Calculated properties

GGA-PBEsol run on SrLi4Se2I2 (No. 123), -1% uniaxial strain parallel to [110] finished: volume = 27.3 Å³ per atom
GGA-PBEsol run on ordered Co2Si0.25Ge0.75 (No. 187) finished: volume = 10.9 Å³ per atom
GGA-PBEsol run on cubic PbTiO3 (Pm-3m) finished: volume = 12.0 Å³ per atom; vs lab value: PbTiO3 (P4mm): volume 12.68 Å³/atom (298 K, diffraction)
GGA-PBEsol run on CrCS (No. 31), (001)-plane biaxial strain: -0.8% finished: volume = 10.6 Å³ per atom
GGA-PBEsol run on W2InCuO8 (No. 3) finished: volume = 11.6 Å³ per atom; vs lab value: W2InCuO8 (C2/c): volume 11.68 Å³/atom (diffraction)
SevenNet-l3i5 (machine-learned potential) run on Cu7Ir (No. 123), -0.75% uniaxial strain parallel to [110] finished: volume = 12.3 Å³ per atom
PBE+D3(BJ) run on Bi2Se (No. 164) finished: volume = 30.3 Å³ per atom
PET-MAD-S 1.6 (machine-learned potential) run on Ga3Ir2La2Sb3 (No. 8), (001)-plane biaxial strain: -1% finished: volume = 22.6 Å³ per atom
GGA-PBE run on wurtzite ZnS (No. 186) finished: volume = 20.3 Å³ per atom; vs lab value: volume 19.81 Å³/atom (diffraction)
r²SCAN run on Pb2Ti2P3Cl3 (P-6m2), at 1.5 GPa finished: volume = 20.4 Å³ per atom
GGA-PBE run on Ni4Mn4Co4Cu3Fe (No. 107), external pressure of 5 GPa finished: volume = 11.2 Å³ per atom
GGA-PBE run on BaB2C6 (No. 38) finished: volume = 13.6 Å³ per atom
optB86b-vdW run on WS2 (No. 194), (0001)-plane biaxial strain: +2.4% finished: volume = 18.7 Å³ per atom; vs lab value: unstrained WS2 (P63/mmc): volume 17.68 Å³/atom (diffraction)
Tersoff (force field) run on Si7C (No. 38), (001)-plane biaxial strain: -2.4% finished: volume = 16.5 Å³ per atom
PET-MAD-S 1.6 (machine-learned potential) run on ordered Mg0.5Zn0.5O (No. 156), (0001)-plane biaxial strain: -1.5% finished: volume = 11.6 Å³ per atom
PET-OMat-S (machine-learned potential) run on W6Nb (No. 69), +0.5% uniaxial strain parallel to [001] finished: volume = 16.5 Å³ per atom
GGA-PBEsol run on TaSi3C2Ge2 (Cmm2), at 5 GPa finished: volume = 14.5 Å³ per atom
GGA-PBE run on AsTe (No. 225), (111)-plane biaxial strain: -0.5% finished: volume = 26.1 Å³ per atom
GGA-PBEsol run on cubic HfO2 (Fm-3m) finished: volume = 10.5 Å³ per atom; vs lab value: volume 11.15 Å³/atom (diffraction)
GGA-PBE run on HfSrSb2Se2 (No. 99) finished: volume = 26.4 Å³ per atom
MACE-MPA-0 (machine-learned potential) run on ordered Sc0.5Al0.5N (No. 227) finished: volume = 10.0 Å³ per atom
PET-OMat-S (machine-learned potential) run on SnFeMo (No. 194), (0001)-plane biaxial strain: -3% finished: volume = 15.2 Å³ per atom
GGA-PBE run on ZnAg6Si (No. 25), (001)-plane biaxial strain: +1.5% finished: volume = 17.4 Å³ per atom
rev-vdW-DF2 run on Sc2Ge2Te5 (No. 164), (10-10)-plane biaxial strain: +1.6% finished: volume = 29.2 Å³ per atom
WC run on NaCl-type HfC finished: volume = 12.3 Å³ per atom
GGA-PBE run on Al2Cu3Ag3 (No. 166) finished: volume = 15.0 Å³ per atom
MACE-MPA-0 (machine-learned potential) run on CuLiCl2 (No. 166), external pressure of 6 GPa finished: volume = 15.3 Å³ per atom
PBE+D4 run on paraguanajuatite (Bi2Se3) finished: volume = 28.1 Å³ per atom; vs lab value: volume 28.38 Å³/atom (diffraction)
GGA-PBEsol run on siderite (FeCO3) (R-3c), spins alternating (0001) planes finished: volume = 9.4 Å³ per atom; vs lab value: FeCO3 (R-3c): volume 9.76 Å³/atom (diffraction)
PET-MAD-S 1.6 (machine-learned potential) run on WC (No. 186) finished: volume = 12.5 Å³ per atom; vs lab value: WC (P-6m2): volume 10.32 Å³/atom (diffraction)
SevenNet-0 (machine-learned potential) run on B20 RuGe (P213), -1% biaxial strain in the (111) plane finished: volume = 14.6 Å³ per atom
PET-OMat-S (machine-learned potential) run on ordered Sc2OsIn0.5Al0.5 (No. 47) finished: volume = 18.9 Å³ per atom